Calculated properties

Ba₂Zn₂O₂SeTe in P3m1 / HISS+SOC / calculated minimum direct band gap: 1.953 eV
SnInS₂Br in P2₁/m / hybrid DFT (HSE06) / calculated minimum direct band gap: 2.053 eV
(001)-oriented Rh₂WO₆ surface in P4₂/mnm, thickness t = 18.0 Å / rMS-RPBEl (remark: doubtful: the gap is so narrow that the bands may be crossed or inverted) / calculated minimum direct band gap: 0.172 eV
SbGaTe3 in P21/m / DFT (r2SCAN) / calculated minimum direct band gap: 0.550 eV
MgGaAs in C2, (001) surface, 22.5 Å film / r²SCAN+D3(BJ)-ATM (remark: doubtful: the cells may differ in a second way, such as a distortion that only some of them made, so their differences needn't come from the stated change) / calculated minimum direct band gap: 0.637 eV
(001)-oriented rock-salt AgCl surface in Fm3̄m, thickness t = 8.2 Å / DFT (PBEsol) / calculated minimum direct band gap: 2.495 eV; vs observed: bulk AgCl (Fm-3m): smallest direct gap 5.1 eV (roughly, at an unstated temperature, from the absorption edge)
CaTiF6, (001) film, about 8 Å thick, with Cl for the outermost F / DFT-LDA / calculated minimum direct band gap: 3.249 eV
(112̄0)-oriented InGa₃BP₅ surface in R3m, thickness t = 3.8 Å / rev-vdW-DF2 / calculated minimum direct band gap: 1.693 eV